Simulation summary

DFT (PBEsol) run on V3Zn2 (space group I4/mmm), +0.5% uniaxial strain along [110] finished: calculated band gap Eg = 0.0 eV
DFT (r2SCAN) run on BeP2 (space group P21/c), +1% biaxial strain in the (010) plane finished: calculated band gap Eg = 1.3 eV
hybrid DFT (HSE06) run on strontium chromium niobium oxide Sr₂CrNbO₆ (space group C2/m), FM finished: calculated band gap Eg = 3.1 eV; vs lab value: Sr2CrNbO6 (Fm-3m): band gap 2.36 eV (diffuse reflectance)
hybrid DFT (HSE06) run on strontium hafnium oxide Sr₄Hf₃O₁₀ (space group I4/mmm), -0.5% (110) biaxial strain finished: calculated band gap Eg = 5.2 eV
BEEF-vdW run on Al₇As₃Bi₄ (space group R3m) finished: calculated band gap Eg = 0.0 eV
DFT (r2SCAN) run on CrB-type manganese monoboride, +1% (001) biaxial strain finished: calculated band gap Eg = 0.0 eV; vs lab value: unstrained MnB (Pnma): band gap 0 eV (a metal, no gap)
hybrid DFT (HSE06) run on LuZrSbO₆ (space group P312), at the lattice parameters of LaZrSbO₆ finished: calculated band gap Eg = 4.4 eV
DFT (r2SCAN) run on B-tantalum(V) oxide, uniaxial [100] strain of +0.75% finished: calculated band gap Eg = 3.5 eV; vs lab value: unstrained Ta2O5 (phase not stated): band gap 4.0 eV
hybrid DFT (HSE06) run on Rh4NiAg5 (space group P3m1) finished: calculated band gap Eg = 0.0 eV
hybrid DFT (HSE06) run on lead tin sulfide Pb₅SnS₆ (space group P2/m), under an applied pressure of 3 GPa finished: calculated band gap Eg = 0.3 eV
DFT (r2SCAN) run on lead copper oxide PbCu₂O₂ (space group I4₁/amd) finished: calculated band gap Eg = 0.9 eV; vs lab value: PbCu2O2 (C2/c): band gap 1.7 eV (powder, optical measurement)
hybrid DFT (HSE06) run on tin hafnium fluoride Sn₂HfF₈ (space group C2/m), +0.75% (001) biaxial strain finished: calculated band gap Eg = 5.1 eV
vdW-DF-cx run on SrPtGa intermetallic (space group P2₁3) finished: calculated band gap Eg = 0.0 eV
r2SCAN+rVV10 run on Mo₄Ru₆CoNi intermetallic (space group Cm), uniaxial [001] strain of -1.5% finished: calculated band gap Eg = 0.0 eV
hybrid DFT (HSE06) run on Sb₂Te₃ (antimony tritelluride) (space group R3̄c), uniaxial [11̄00] strain of -1% finished: calculated band gap Eg = 0.9 eV; vs lab value: unstrained Sb2Te3 (R-3m): band gap 0.3 eV (300 K)
DSH run on fergusonite LaNbO4 (space group C2/c) finished: calculated band gap Eg = 6.7 eV; vs lab value: band gap 4.35 eV (monoclinic fergusonite, powder, UV-vis diffuse reflectance)
revTPSS run on ordered Ta₀.₇₅Nb₀.₂₅Ru (space group I4/mmm), uniaxially strained by +1.6% along [110], zero transverse strain finished: calculated band gap Eg = 0.0 eV
N12 run on gold chromium telluride AuCrTe₂ (space group Cm) (remark: not the ground state) finished: calculated band gap Eg = 0.0 eV
r2SCAN+rVV10 run on YCoIr₄ intermetallic (space group Cmmm), under an applied pressure of 10 GPa finished: calculated band gap Eg = 0.0 eV
hybrid DFT (HSE06) run on Li₂Ge₂S₃ (space group C2/m), at the lattice parameters of Li₂Ge₂Se₃ finished: calculated band gap Eg = 1.6 eV
evGW0@PBEsol run on ordered Ba₀.₂₅Sr₀.₇₅O₂ (space group Fmmm), uniaxial [001] strain of -1% finished: calculated band gap Eg = 5.2 eV
vdW-DF2 run on mercury bromide HgBr₃ (space group C2) (remark: doubtful: it relaxed to a cell whose proportions differ from the given one's by over 8%) finished: calculated band gap Eg = 1.4 eV
hybrid DFT (HSE06) run on VPt₄ intermetallic (space group C2/m) finished: calculated band gap Eg = 0.0 eV
DFT (PBEsol) run on SnSi₄O₉ (space group C2), under an applied pressure of 4.5 GPa finished: calculated band gap Eg = 3.3 eV
EV93 run on Ba2Ir3O8 (space group C2/m), +1.2% biaxial strain in the (001) plane finished: calculated band gap Eg = 0.0 eV
DD-PBE0 run on C₂₂H₃₂O₄ (space group P1̄) finished: calculated band gap Eg = 5.9 eV
HSEsol+SOC run on PtCuGaAl intermetallic (space group F4̄3m) finished: calculated band gap Eg = 0.0 eV
TASK run on indium scandium oxide In₃ScO₆ (space group R3̄), +3.6% shear, axes [112̄0] and [0001] finished: calculated band gap Eg = 3.4 eV
PBEsol+DMFT run on MgZr₃Ir₂NiZn₂ (space group Amm2) finished: calculated band gap Eg = 0.0 eV
M06-SX run on Zr₂Ni₄ZnAl intermetallic (space group P3̄m1) finished: calculated band gap Eg = 0.0 eV
vdW-DF-C09 run on CrPSe4 (space group C2/m) finished: calculated band gap Eg = 0.0 eV
HISS run on CoRu₃Ni₃ intermetallic (space group Imm2) finished: calculated band gap Eg = 0.0 eV